| Crystal | Theory | Remark | Enthalpy of formation [eV per atom] | experiment |
|---|---|---|---|---|
| hexagonal Ge2Bi2Te5 | HSE06 | doubtful: it includes the strain energy of another functional's geometry | -0.15 | formation enthalpy = -210 kJ/mol (powder, 298 K, EMF of concentration cells) |